First-principles data

revPBE+D3 gives monoclinic CaAlSiN3 (space group Cc, no. 9) an a-axis lattice constant of 9.823 Å, a length of lattice vector b of 5.639 Å, a length of lattice vector c of 5.022 Å and an angle β between lattice vectors a and c of 90.18 °.
rev-vdW-DF2 predicts that CdSnP2 chalcopyrite has a speed of sound for longitudinal waves of 4.54 km s⁻¹, a transverse speed of sound of 2.44 km s⁻¹ and a Debye characteristic temperature of 272 K. In experiments on CdSnP2 (I-42d), the Debye temperature is 264 K (chalcopyrite).
revPBE+D3 gives monoclinic GaBr3 (space group P2_1/c, no. 14) an a-axis lattice constant of 8.857 Å, a length of lattice vector b of 5.505 Å, a length of lattice vector c of 10.948 Å and an angle β between lattice vectors a and c of 107.72 °.
MS2 gives marokite (CaMn2O4) a formation energy of -2.3 eV atom⁻¹.
BLYP predicts that orthorhombic EuBiW2O9 (space group Pnma, no. 62) has an a-axis lattice constant of 33.401 Å, a length of lattice vector b of 5.813 Å and a length of lattice vector c of 4.058 Å. Experimentally, it has a = 32.295, b = 5.652, c = 3.985 Å (293 K, diffraction, on the paper's own axes).
optB88-vdW predicts that chalcopyrite CdSnAs2 (space group I-42d) has an elastic constant C33 of 66.3 GPa, an elastic constant C44 of 30.3 GPa and an elastic constant C66 of 29.5 GPa.
r2SCAN+rVV10 with independent particles and HSE06's gap, at long wavelengths predicts that alpha-CsCl (space group Pm-3m, no. 221) (geometry from r2SCAN plus rVV10 nonlocal correlation) has an index of refraction of 1.69 and a refractive index anisotropy (Δn) of 0.000. As measured, it has a refractive index of 1.712 (cubic, single crystal, at 300 nm, 298 K).
GGA-PBE predicts that orthorhombic RbCuZrSe3 (space group Cmcm, no. 63) has an atomic volume of 26 Å³ per atom.
PBE+D3 gives cubic CoSb3 (space group Im-3, no. 204) an elastic constant C33 of 202 GPa, an elastic constant C44 of 52.6 GPa and an elastic constant C66 of 52.6 GPa.
r2SCAN+rVV10 gives Heusler Cu2MnIn a total magnetic moment per atom of 1.0 μB per atom. When it is measured, the saturation moment per atom is 1 μB (moment per Mn).
HSE predicts that Te-I has an a-axis lattice constant of 4.667 Å and a length of lattice vector c of 5.806 Å. Experimentally, it has a = 4.457, c = 5.927 Å (trigonal (A8)).
GGA-PBEsol predicts that face-centered cubic Au has an elastic constant C33 of 194 GPa, an elastic constant C44 of 35.4 GPa and an elastic constant C66 of 35.4 GPa. Measurements on it find a C44 of 42 GPa (fcc).
r2SCAN+D4 predicts that Heusler Rh2MnGe has a spin moment per Rh atom of 0.55 μB and a spin moment per Mn atom of 3.86 μB.
RPBE predicts that scheelite-type BaMoO4 has a highest phonon frequency as q → 0 including the nonanalytic term of 867 1/cm.
PBE0 gives xenotime-type ScPO4 a formation energy of -3.1 eV atom⁻¹.
r²SCAN predicts that CaB3O3(OH)5·4H2O (space group P21/c) has an a-axis lattice constant of 8.342 Å, a length of lattice vector b of 11.373 Å, a length of lattice vector c of 10.936 Å and an angle β between lattice vectors a and c of 112.77 °.
PBE0 predicts that PbAlO(BO3) (space group Pnma) has a modulus of elasticity in shear (isotropic) of 52.3 GPa, an E (polycrystalline average) of 130 GPa, an orientation-averaged Poisson's ratio of 0.240, an elastic constant C11 of 83.8 GPa, an elastic constant C12 of 36.3 GPa and an elastic constant C13 of 78.2 GPa.
RPBE predicts that monoclinic Ba2TiO4 has an a-axis lattice constant of 6.298 Å, a length of lattice vector b of 7.833 Å, a length of lattice vector c of 12.204 Å and an angle β between lattice vectors a and c of 117.82 °.
G0W0@PBE gives triclinic Cs2In2(Te4O10)(TeO3)2 (space group P-1, no. 2) (single point on the r2SCAN geometry) a calculated band-gap energy of 5.0 eV.
LDA predicts that orthorhombic Pd3Si (space group Pnma, no. 62) has a formation energy of -0.7 eV atom⁻¹. In experiments on Pd3Si (Pnma), the formation enthalpy is -253 kJ/mol (298 K).
r2SCANh predicts that orthorhombic SrSn2Se4 (space group Fdd2, no. 43) (remark: it relaxed far from the starting structure) has a calculated direct band gap of 2.15 eV.
RPBE predicts that tetragonal KN3 (space group I4/mcm) has an a-axis lattice constant of 6.416 Å and a length of lattice vector c of 7.568 Å. When KN3 (I4/mcm) is measured, a = 6.09, c = 7.06 Å (tetragonal, F5_2).
r2SCANh predicts that monoclinic Zn2MoO4(TeO3) (space group P2_1, no. 4) has a formation energy of -1.7 eV atom⁻¹.
r2SCAN+U gives h-HoMnO3 (remark: 4f moments left out) a total magnetic moment per atom of 0.3 μB per atom.
vdW-DF3-opt2 predicts that fluorite-type LuH2 has an atomic volume of 10 Å³ per atom. When it is measured, the volume is 10.62 Å³/atom (diffraction).
GGA-PBEsol gives α-FeP4 an a-axis lattice constant of 4.572 Å, a length of lattice vector b of 13.551 Å, a length of lattice vector c of 6.943 Å and an angle β between lattice vectors a and c of 101.45 °.
r2SCAN+rVV10 predicts that α-Na2B4O7 has a formation energy of -2.5 eV atom⁻¹. Experimentally, it has a formation enthalpy of -777.7 kcal/mol (298 K, crystalline).
PBE+D3 predicts that BiMg2VO6 (space group Pnma) has a low-frequency dielectric constant of 13.
LAK predicts that R-phase BiFeO3 has a spin moment per Fe atom of 3.85 μB. Measurements on BiFeO3 (R3c) find an ordered moment of 4.11 μB (rhombohedrally distorted perovskite, single crystal, for Fe).
HSE06+D3 gives rhombohedral NaBO2 (space group R-3c, no. 167) a formation energy of -2.4 eV atom⁻¹. In the lab, it shows a formation enthalpy of -977 kJ/mol (298 K).
PET-OMAD, Reuss's bound at 300 K, on a structure that the potential relaxed and DFT didn't predicts that B1 YSb has a compression modulus of 60 GPa. Measurements on it find a bulk modulus of 58 GPa (synchrotron powder X-ray diffraction under pressure).
revPBE+D3 gives orthorhombic KV4O10 (space group Cmcm, no. 63) an atomic volume of 13 Å³ per atom. As measured, it has a volume of 13.26 Å³/atom (diffraction).